| crystal | space group | system | method | remark | result | expt. |
|---|---|---|---|---|---|---|
| CdNa2SiSe4 | I-42m | - | DFT-PBEsol | - | calculated smallest direct gap 1.564 eV | - |
| C3Se8 | P-1 | under an applied pressure of 1 GPa | rVV10 | - | volume 22.6 Å³/atom | - |
| Al7AsSb6 | I-4m2 | - | DFT (r2SCAN) | - | energy of formation -0.30 eV/atom | - |
| Fe2Pt2Pd5 | C2/m | no spin | DFT-PBEsol | - | density of states within about 0.4 eV of the Fermi level 1.867 states/eV per atom; energy relative to the ferromagnetic start 978.8 meV per Fe atom | - |
| Cs3H2F | Cmcm | - | DFT (LDA) | doubtful: it includes the strain energy of another functional's geometry | energy of formation -1.11 eV/atom | - |
| Bi3Se4 | R-3m | - | DFT (LDA) | - | volume 27.6 Å³/atom | volume = 29.67 Å³/atom (diffraction) |
| AlCo2Mn | Fm-3m | (110) biaxial strain, ε = +1.6% | MACE-MPA-0 (machine-learned potential) | - | energy relative to the unstrained cell 6.889 meV/atom; mean in-plane stress, positive in tension 5.684 GPa | - |
| NaCl-type HgO | - | - | rev-vdW-DF2 | doubtful | energy relative to the Pnma structure 109.1 meV/atom | - |
| V15Ti | Pm-3m | - | DFT-PBEsol | - | density of states within about 0.4 eV of the Fermi level 1.641 states/eV per atom | - |
| ZrScN | P-6m2 | - | rMS-RPBEl | - | density of states within about 0.2 eV of the Fermi level 0.361 states/eV per atom | - |
| VLiSe2 | R3m | - | PET-OMAD-S (machine-learned potential) | without LO-TO splitting | top optical phonon 365 cm-1 | - |
| Mo4Cr2Nb3 | P-3m1 | - | r2SCAN-L | - | energy of formation 0.05 eV/atom | - |
| AuNiAg2 | P4/mmm | under an applied pressure of 6 GPa | DFT-PBEsol | - | volume 14.6 Å³/atom | - |
| WPt4Ag3 | I4/mmm | - | HSEsol | - | density of states within about 0.2 eV of the Fermi level 0.308 states/eV per atom | - |
| AmOCl | P4/nmm | +2.25% uniaxial strain parallel to [110] | DFT (r2SCAN) | - | net moment 2.00 μB/atom | - |
| PdZrGe2 | P4/nmm | same cell size and shape as ZrCoGe2 | DFT-PBEsol | - | density of states within about 0.2 eV of the Fermi level 0.466 states/eV per atom | - |
| MgSb2O6 | P-31m | - | DFT-PBEsol | without LO-TO splitting | top optical phonon 642 cm-1 | - |
| CoSmGe | P4/nmm | - | PET-OMat-S (machine-learned potential) | - | bulk modulus 70 GPa | - |
| Mo5VN3 | P3m1 | - | mBEEF | doubtful: it includes the strain energy of another functional's geometry | energy of formation -0.30 eV/atom | - |
| Zr | Fm-3m | - | PET-OMat-S (machine-learned potential) | - | shear modulus (Hill average) 26.66 GPa; Young's modulus (Hill average) 72.28 GPa; elastic constant C11 123.0 GPa; elastic constant C12 52.14 GPa; elastic constant C13 73.27 GPa; elastic constant C33 106.2 GPa | Zr (P63/mmc): shear modulus = 36.3 GPa (sound velocities); Zr (hcp, P63/mmc): Young's modulus = 99 GPa (polycrystal, commercially pure grade 702, may contain Hf) |
| Pt6TiMg | P4/mmm | - | hybrid DFT (HSE06) | doubtful: it includes the strain energy of another functional's geometry | energy of formation -0.90 eV/atom | - |
| Ba3LiMg4 | P4/mmm | - | PET-MAD-S 1.6 (machine-learned potential) | - | volume 36.3 Å³/atom | - |
| Be3Cd4S6Se | R3m | - | hybrid DFT (HSE06) | - | volume 20.9 Å³/atom | - |
| AuK2Rb2Br2Cl | P2/m | (001) in-plane biaxial strain of +3.6%, no out-of-plane cell relaxation | DFT-PBEsol | - | mean in-plane stress, positive in tension 0.971 GPa | - |
| Cu3V | Pm-3m | - | PET-OMat-S (machine-learned potential) | - | longitudinal speed of sound in a polycrystal 4.190 km/s; transverse speed of sound in a polycrystal 1.486 km/s; elastic Debye temperature 214.0 K | - |
| Pb8S5SeTe2 | P2/m | - | PET-MAD-S 1.6 (machine-learned potential) | - | bulk modulus 50 GPa | - |
| ScV2 | P6/mmm | - | hybrid DFT (HSE06) | - | energy of formation 0.22 eV/atom | - |
| Al3InAsSb3 | Pmm2 | - | DFT-PBEsol | - | shear modulus (Hill average) 27.74 GPa; Young's modulus (Hill average) 71.12 GPa; Poisson's ratio (Hill average) 0.282; Vickers hardness (empirical estimate) 4.189 GPa; longitudinal speed of sound in a polycrystal 4.465 km/s | - |
| Sc6CSb | R-3 | same cell size and shape as Ti6CSb | hybrid DFT (HSE06) | - | calculated band gap 0.00 eV | - |
| VNbCaO6 | P-1 | P-1 atomic arrangement with 67% mixed pairs | DFT (r2SCAN) | - | volume 13.0 Å³/atom | - |
| NbRuBa2O6 | P4/mmm | P4/mmm atomic arrangement with 67% mixed pairs | DFT (r2SCAN) | - | density 7.005 g/cm³; mean distance to the nearest neighbour 2.172 Å | - |
| NaLuRhSb | F-43m | - | DFT-PBEsol | - | volume 18.6 Å³/atom | - |